First-principles data

Q: What does r2SCAN give for NaSnPO5 [C2/c]?
A: The average volume per atom is 12 Å³ per atom.

Task: estimate the HSE06+D3(BJ) result for La2S2Te [R3m].
Answer: computed band gap 2.1 eV

Task: estimate the HSE06 result for ordered Ta1.5Nb1.5W2Mo2 [Amm2] (ordered Amm2 structure with 67% unlike-atom pairs).
Answer: DOS near EF (about ±0.4 eV) 0.530 states/eV per atom

Task: estimate the PBEsol result for MnCr6Al5 [Cmmm] (remark: doubtful).
Answer: reflectance (589 nm) 57.72 %, real refractive index (589 nm) 3.757, extinction coefficient k at 589 nm 3.594, real refractive index (193 nm) 2.300 and extinction coefficient k at 193 nm 1.883

Q: What does DD-r2SCANH give for AlSiTaO6 [P42nm]?
A: The computed direct band gap is 4.929 eV.

Q: What does PET-OMat-S+D3(BJ) (machine-learned potential) give for C3H5N5 [P21/c] (at 1 GPa)?
A: The average volume per atom is 8 Å³ per atom.
In experiments on C3H5N5 (P21/c) at ambient pressure, the volume is 9.01 Å³/atom (298 K, diffraction).

Task: estimate the HSE06 result for Sr3Pb5O8 [I4mm].
Answer: strong-absorption edge at α = 10 × 10⁴ cm⁻¹ 3.167 eV, reflectance (589 nm) 18.37 %, real refractive index (589 nm) 2.500, extinction coefficient k at 589 nm 0.000, real refractive index (193 nm) 1.998 and extinction coefficient k at 193 nm 1.574

Q: What does PBEsol+SOC give for Ba6Re2N6O [R-3] (remark: doubtful)?
A: The computed band gap is 0.0 eV.

Task: estimate the r2SCAN+D3(BJ) result for γ-InSe (uniaxial [1-100] strain of -2%).
Answer: average volume per atom 29 Å³ per atom

Q: What does optB86b-vdW give for TiPdNi2Ge2 [P4mm]?
A: The total magnetic moment per atom is 0.0 Bohr magnetons per atom.

Task: estimate the CAM-B3LYP result for MgV2O2F8 [C2/m] (+2% biaxial strain in the (001) plane, other dimensions held).
Answer: computed direct band gap 8.867 eV

Task: estimate the PBEsol result for Nb3Ru4Ag [I4/mmm].
Answer: crystallographic density Dx 10.71 g/cm3, mean distance to the closest neighbouring atom 2.650 Å, cell length a 4.427 Å, lattice constant c 12.51 Å and average of the 14 shortest interatomic distances from the Ag site 2.902 Å